Calculated properties

## TiW$_2$Al (space group P4/mmm)
DFT (r2SCAN) results
bulk modulus K: 190 GPa

## Cr (space group Im-3m)
PET-OMAD-S (machine-learned potential) results
bulk modulus K: 247 GPa
lab value: bulk modulus 160.1 GPa (293 K)

## zinc-blende CuCl (space group F-43m)
DFT (PBEsol) results
bulk modulus K: 64 GPa
lab value: bulk modulus 38.1 GPa (powder, high-pressure neutron diffraction)

## cubic zinc(II) sulfide, +2.4% (001) biaxial strain
DFT (PBEsol) results
bulk modulus K: 74 GPa
lab value: unstrained ZnS (zincblende, F-43m): bulk modulus 77.6 GPa

## ZrScN$_2$ (space group P4/mmm)
DFT (PBEsol) results
bulk modulus K: 245 GPa

## TiWN (space group P4/nmm)
DFT (PBEsol) results
bulk modulus K: 257 GPa

## ZnTe (zinc telluride), -0.8% (001) biaxial strain
DFT (PBEsol) results
bulk modulus K: 54 GPa
lab value: unstrained ZnTe (zincblende, F-43m): bulk modulus 51 GPa

## half-Heusler LuNiSb
DFT (PBEsol) results
bulk modulus K: 107 GPa

## Hf3ScN4 (space group Pm-3m)
DFT (PBEsol) results
bulk modulus K: 277 GPa

## ordered Hf$_{0.75}$Ti$_{0.25}$N (space group Pm$\bar{3}$m)
DFT (PBEsol) results
bulk modulus K: 292 GPa

## InP (indium monophosphide), -1.5% (001) biaxial strain
DFT (PBEsol) results
bulk modulus K: 71 GPa
lab value: unstrained InP (cubic, F-43m): bulk modulus 71 GPa

## chalcopyrite cadmium germanium diarsenide (space group I$\bar{4}$2d)
PET-OMAD-S (machine-learned potential) results
bulk modulus K: 59 GPa
lab value: bulk modulus 69.7 GPa

## TiRhCuAl (space group P4mm)
DFT (PBEsol) results
bulk modulus K: 169 GPa

## antifluorite dilithium oxide
DFT (PBEsol) results
bulk modulus K: 84 GPa
lab value: bulk modulus 82 GPa (300 K, from elastic constants by inelastic neutron scattering)

## Ti2VCN2 (space group I4/mmm)
PET-OMat-S (machine-learned potential) results
bulk modulus K: 268 GPa

## PtCuAl$_3$ (space group P3m1)
EAM (force field) results
remark: doubtful: it relaxed to a cell whose proportions differ from the given one's by over 8%
bulk modulus K: 87 GPa